crystal; space group; case; method; remark; result; observed
TiNb₃Co₈; P4̄m2, tetragonal; -; MACE-MPA-0 (machine-learned potential); -; "Hill shear modulus 67.91 GPa; VRH Young's modulus 184.5 GPa; single-crystal elastic constant C11 312.3 GPa; single-crystal elastic constant C12 160.9 GPa; single-crystal elastic constant C13 178.1 GPa; single-crystal elastic constant C33 296.7 GPa"; -
CuPt-ordered InGaP₂; R3m, rhombohedral; (0001) in-plane biaxial strain of +3%, no out-of-plane cell relaxation; PBE+D3(BJ); without LO-TO splitting; maximum zone-center phonon frequency (no LO-TO splitting) 333 cm^-1; unstrained InGaP2 (alloy, F-43m): highest zone-centre phonon 372 cm⁻¹ (infrared transmission)
Sn2ZrTiO6; Amm2; +0.75% biaxial strain in the (001) plane; SevenNet-0 (machine-learned potential); -; volume per atom 15 Å3/atom; -
θ-dinickel silicide; -; -; PBEsol; -; DOS near EF (about ±0.2 eV) 0.555 states/eV per atom; -
MgZnCo₂F₁₀; C2, monoclinic; -; PBEsol; -; volume per atom 12 Å3/atom; -
CoSiC; F-43m; -; TPSS; -; "DOS near EF (about ±0.2 eV) 0.426 states/eV per atom; Fermi-surface average of vF 5.211 10⁵ m/s"; -
GeSiCSn; P3m1; -; optB88-vdW; -; computed band gap 0.0 eV; -
LiGaI₄ (lithium tetraiodogallate); -; ultrathin sheet; AM05; -; ionization potential 5.8 eV; -
LiBeAs; P4/nmm, tetragonal; +1% [100] uniaxial strain; LDA; -; volume per atom 14 Å3/atom; unstrained LiBeAs (P4/nmm): volume 14.57 Å³/atom (diffraction)
VW₂MoSi₈; P2/m, monoclinic; -; LDA; -; volume per atom 13 Å3/atom; -
WGeO₄; Pnna, orthorhombic; +0.5% (010) biaxial strain; r2SCAN; -; "maximum distance from W to its first-shell neighbors 2.104 angstrom; out-of-plane strain ε⊥ for the (010) orientation -0.262 %"; -
Al5BP6; P3m1; -; MACE-MPA-0 (machine-learned potential); -; ΔEf -0.4 eV per atom; -
PbSi4C3Ge2; P3m1; -; GFN1-xTB (tight binding); -; volume per atom 16 Å3/atom; -
GaAl₂As₃; Imm2, orthorhombic; -1.2% [100] uniaxial strain; GFN1-xTB (tight binding); -; "strain energy per atom 0.815 meV per atom; σ_uniaxial (tensile > 0) -0.982 GPa"; -
Ti₂NbN₃; I4/mmm, tetragonal; -; LAK; -; volume per atom 10 Å3/atom; -
Ba₂SrHf₃O₉; P4mm, tetragonal; using the Ba₂SrTi₃O₉ cell parameters; PBE+U; -; computed band gap 3.7 eV; -